Experiment gives K2PtCl6 (Fm-3m) a density of 3.499 g/cm³ and a = 9.745 Å. Within r²SCAN, antifluorite K2PtCl6 (space group Fm-3m) is found to have a density of 3.454 g/cm³, a mean distance to the nearest neighbour of 2.581 Å, a lattice constant a of 9.776 Å and a mean distance from the K site to its 12 nearest neighbours of 3.458 Å.

Measurements on KYS2 (R-3m) find a volume of 25.54 Å³/atom (293 K, diffraction). KYS2 (space group R-3m) was studied in PBEsol, where its volume equals 25.1 Å³ per atom.